Computed values

## TaCo2Al [Fm-3m]
v2-sregTM results
net magnetization: 0.50 μ_B/atom
observed: saturation moment per atom 0.375 μB

## MgMnW2O8 [P-1], 2 + 2 superlattice
r2SCAN+rVV10 results
remark: not the ground state
net magnetization: 0.42 μ_B/atom

## Ti2Cu3 [P4/nmm]
vdW-DF2 results
net magnetization: 0.07 μ_B/atom

## MnCdSe2 [P-3m1], 3/3 SL
TASK results
remark: not the ground state
net magnetization: 1.25 μ_B/atom

## B2 NdHg
PBEsol results
net magnetization: 1.87 μ_B/atom

## Am2O2BrCl [P21/m], 2/2 SL
r2SCAN results
net magnetization: 2.00 μ_B/atom

## KGdSeS [P2/m]
r2SCAN results
net magnetization: 1.75 μ_B/atom

## TaTiMn4B2 [Amm2], 1/1 SL
mBEEF results
net magnetization: 0.32 μ_B/atom

## Ti2TaWMo2Co2 [Pmm2], 2 + 2 superlattice
r2SCAN results
net magnetization: 0.34 μ_B/atom

## LaYMnRh2 [Pmmn], 2 + 2 superlattice
r2SCAN results
net magnetization: 0.86 μ_B/atom

## MnCo3Ga4 [P4/mmm]
PBEsol results
remark: doubtful: a reported test of magnetic order or of stability may not show what is said of it
net magnetization: 0.30 μ_B/atom

## CoNiSi2 [Pmm2], 1/1 SL
MVS results
net magnetization: 0.11 μ_B/atom

## CsGdSe2 [R-3m]
PBEsol results
net magnetization: 1.75 μ_B/atom

## Fe3Pd2Pt2Ni [I4mm], 1/1 SL
HSE06 results
remark: doubtful: the cells may be in different spin or electronic states, so their differences needn't come from the stated change
net magnetization: 1.54 μ_B/atom

## NbVTe4 [P-3m1], 3 + 3 superlattice
rev-vdW-DF2 results
net magnetization: 0.14 μ_B/atom

## CeAuSi [P63mc]
TM results
net magnetization: 0.34 μ_B/atom

## CoPt3Al2 [Cm]
PBEsol results
net magnetization: 0.17 μ_B/atom

## L12 PtNi3 [Pm-3m]
r2SCAN results
net magnetization: 0.71 μ_B/atom
observed: saturation moment per atom 0.415 μB (Cu3Au type, 0 K, ordered state)

## TiCoRhSi [Cmme], 1 + 1 superlattice
LDA results
net magnetization: 0.00 μ_B/atom

## Fe2RuRhPt2 [P4mm], 1/1 SL
PBEsol results
remark: not the ground state
net magnetization: 0.81 μ_B/atom

## PrFeSi2 [Cmcm]
PBEsol results
net magnetization: 0.47 μ_B/atom

## Fe2Pt2NiAuCu2 [P-4m2], 2/2 SL
PBEsol results
net magnetization: 0.94 μ_B/atom

## DyCuOTe [P4/nmm]
optPBE-vdW results
net magnetization: 1.21 μ_B/atom

## Eu2Zn4Si3Ge [Amm2]
HSE06 results
net magnetization: 1.40 μ_B/atom